First-principles data

| Formula | Symmetry | experimental value | Method | Atomic volume [Å³ per atom] |
|---|---|---|---|---|
| ZnSe | P63/mmc | ZnSe (F-43m): volume 22.55 Å³/atom (diffraction) | PBEsol | 19 |